Simulation summary

When Nb₆PdGa (Pm-3) is calculated with DFT-r2SCAN, the density is 8.82 g/cm³, the energy above competing phases is 43 meV/atom, the cohesive energy is 5.89 eV/atom and the states at Fermi level is 1.20 per eV per atom. When Nb on Sc's site in cubic Sc2O3 (Ia-3) is calculated with the study of a defect in HSE06 (with r²SCAN's lattice and size correction), the defect's donor level by HSE06, below the conduction-band bottom is 1.42 eV, the defect's acceptor level by HSE06, above the valence-band top is 4.93 eV and the defect's deepest level by HSE06, from the nearer band edge is 2.38 eV. We ran HSEsol on SrCa₅Pb₂Br₁₆ (Cm) and found that its calculated band gap is 4.89 eV. When MgSn(BO₃)₂ (R-3) is calculated with r²SCAN+rVV10, the bulk modulus is 159 GPa. When Ti7In3 (C2/m) is calculated with DFT-r2SCAN, the density is 6.09 g/cm³, the energy above competing phases is 30 meV/atom, the cohesive energy is 4.18 eV/atom and the states at Fermi level is 0.62 per eV per atom. We ran DFT-r2SCAN on BaLaAlO₄ (P2₁2₁2₁) and found that its volume is 14.9 Å³/atom. When SrV₄O₁₀ (P-1) is calculated with r²SCAN+U, the density is 3.89 g/cm³ and the energy above competing phases is -8 meV/atom. We ran an optimally tuned hybrid (PBE-based, with a spin-orbit correction) on LiCuO (I4/mmm) and found that its calculated excess of the least direct gap over the band gap, by the optimally tuned hybrid is 0.70 eV. When Sr14Fe14O39 (P1) is calculated with r²SCAN+U, the volume is 12.2 Å³/atom. When the (112) surface of Ca3Pd4P4 (Pmmm) is calculated with DFT-r2SCAN (remark: on (112), S next to Ca and Pd, H to Pd), the energy of H2S's fragments side by side in r2SCAN is -1.23 eV. When Cs₂KBi₂Br₉ (P-3m1) is calculated with r²SCAN+rVV10, the net moment is 0.00 μB/atom. We ran DFT-r2SCAN on the (10-11) surface of Ca2RuZn3 (R-3m) (remark: on (10−11), nearest to Ru and Zn) and found that its barrier to splitting adsorbed N2 in r2SCAN is 2.02 eV, its barrier to splitting gaseous N2 in r2SCAN is 0.99 eV and its transition-state energy for splitting N2 in r2SCAN is 0.988 eV. We ran r²SCAN+rVV10 on Bi₃InTa₄O₁₆ (P1) and found that its electrons' distance to the next band at their edge is 0.61 eV, its holes' least distance to the next band, among the states near their edge is 0.20 eV, its hole mass in the lightest direction is 1.36 mₑ, its hole mass in the heaviest direction is 11.93 mₑ, its distance from the holes' edge to the other spin's is 0.00 eV and its holes' distance to the next band at their edge is 0.43 eV. We ran DFT-r2SCAN on the (111) surface of Fe2CrGe (Fm-3m) and found that its surface energy is 2.11 J/m2. We ran r²SCAN+rVV10 on the (10-10) surface of dhcp La (P63/mmc) and found that its work function is 3.19 eV. In experiments on La (P63/mmc), the work function is 3.5 eV (photoelectric measurement). We ran r²SCAN+rVV10 on TaRhSn (F-43m) and found that its bulk modulus is 186 GPa.